Calculated properties

Al4B4N4As3P (space group P-6m2, No. 187); DFT-LDA; energy of mixing from AlBNAs and AlBNP in the P-6m2 structure -3.450 meV/atom
Mo2S2SeTe (space group P3m1, No. 156), aluminum replacing molybdenum (AlMo) (site 4 of 4), sublattice concentration 1/12; vdW-DF (remark: doubtful); net spin moment of the cell 0.422 μB; largest spin moment on one atom 0.163 μB
Mg3ICl5 (space group P31m, No. 157); rev-vdW-DF2 (remark: doubtful); hole mass (harmonic mean over directions) 2.146 m_e
gold dioxide, thin (001)-oriented layer, thickness of about 7 Å, with substitution of the outermost Au by Cu; revPBE; work function 6.47 eV
molybdenite (moly disulfide) (space group P6_3/mmc, No. 194), neutral vacant molybdenum site (VMo), 24-atom supercell; TPSS (remark: doubtful); net spin moment of the cell 1.941 μB
Sn2STe (space group Cm, No. 8), (010)-oriented surface, 8.5 Å thick; r2SCAN meta-GGA; electron affinity 3.79 eV
magnesium metavanadate (space group C2/m, No. 12), (010)-oriented surface, 5.2 Å thick; DFT (PBEsol) (remark: doubtful: it includes the strain energy of another functional's geometry); surface energy 0.41 J/m2
NaCl-type stannous selenide, (001)-oriented surface, 6.0 Å thick; MACE-MPA-0 (machine-learned potential); surface energy 0.07 J/m2
GaInPSb (space group P3m1, No. 156); DFT-LDA; calculated band gap 0.00 eV
intermetallic MgY2NiAg (space group Cmmm, No. 65); DFT (PBEsol); calculated band gap 0.00 eV
umangite (Cu3Se2); DFT (PBE); volume 17.9 Å³/atom; vs expt.: volume 17.54 Å³/atom (diffraction)
Al4HfZrC5 (aluminum hafnium zirconium carbide) (space group R3m, No. 160), neutral carbon self-interstitial (C_i), 33 atoms per supercell, pure elements as reference; SevenNet-0 (machine-learned potential); formation energy 1.98 eV